First-principles data

## L12 ScPt3
DFT (PBE) results
mean atomic volume: 16 Å3/atom
observed: volume = 15.50 Å³/atom (diffraction)

## GaAlWO6 (P4_2nm)
r2SCAN+rVV10 results
mean atomic volume: 10 Å3/atom

## Na2CrTiN4 (I-4)
r2SCAN meta-GGA results
mean atomic volume: 14 Å3/atom

## HgTiN2 (P6_3/mmc)
r2SCAN meta-GGA results
mean atomic volume: 13 Å3/atom

## SrLa2S2F4 (I4/mmm)
r2SCAN meta-GGA results
mean atomic volume: 18 Å3/atom

## Th3Si (Pm-3m)
DFT (PBE) results
mean atomic volume: 27 Å3/atom

## CuGeI3 (P-3m1)
r2SCAN+rVV10 results
mean atomic volume: 32 Å3/atom

## Rb3VO4 (Pmmn)
r2SCAN meta-GGA results
mean atomic volume: 20 Å3/atom

## K2Mg2Te3 (I-4m2)
r2SCAN+rVV10 results
mean atomic volume: 34 Å3/atom

## Cu3TaTe2Se2 (P3m1)
HSE06+D3 results
mean atomic volume: 20 Å3/atom

## α-caesium chloride
r2SCAN meta-GGA results
mean atomic volume: 35 Å3/atom
observed: volume = 34.84 Å³/atom (diffraction)

## Ba3Ag4S5 (P6_3/mmc)
r2SCAN+rVV10 results
mean atomic volume: 25 Å3/atom

## Hf2Ni (I4/mcm)
r2SCAN+rVV10 results
mean atomic volume: 18 Å3/atom
observed: volume = 17.95 Å³/atom (diffraction)

## Ba2Pt2Cu (Cmce)
r2SCAN meta-GGA results
mean atomic volume: 25 Å3/atom

## Mg2NiRh2Sn4 (P-3m1)
r2SCAN meta-GGA results
mean atomic volume: 20 Å3/atom

## BaZrMo2S6 (P-6)
r2SCAN meta-GGA results
mean atomic volume: 23 Å3/atom

## TlAsSe2 (P1)
r2SCAN meta-GGA results
mean atomic volume: 30 Å3/atom
observed: TlAsSe2 (P21/c): volume = 27.29 Å³/atom (293 K, diffraction)

## Zr2SiAs3 (Pmc2_1)
r2SCAN meta-GGA results
mean atomic volume: 19 Å3/atom

## La3Co4Ge2Si2 (I4/mmm)
r2SCAN meta-GGA results
mean atomic volume: 19 Å3/atom

## NaCaSb3O9 (P-1)
r2SCAN meta-GGA results
mean atomic volume: 14 Å3/atom

## protactinium(IV) oxide (Fm-3m)
DFT (PBE) results
mean atomic volume: 14 Å3/atom
observed: volume = 14.00 Å³/atom (diffraction)

## Li2MgIr (F-43m)
r2SCAN meta-GGA results
mean atomic volume: 15 Å3/atom

## PbHfO3 (R3c)
r2SCAN meta-GGA results
mean atomic volume: 14 Å3/atom
observed: PbHfO3 (Pbam): volume = 14.10 Å³/atom (100 K, diffraction)

## pyrochlore-type lead(II) titanate
r2SCAN+rVV10 results
mean atomic volume: 13 Å3/atom
observed: PbTiO3 (P4mm): volume = 12.62 Å³/atom (298 K, diffraction)